First-principles data

PET-OMat-S (machine-learned potential) gives Co2Ge [Pnma] a volume of 11.6 Å³/atom.
Measurements on unstrained LiPN2 (I-42d) find a volume of 9.31 Å³/atom (diffraction). GGA-PBE predicts that LiPN2 [No. 122] (-0.5% equibiaxial strain in (001)) has a volume of 9.5 Å³/atom.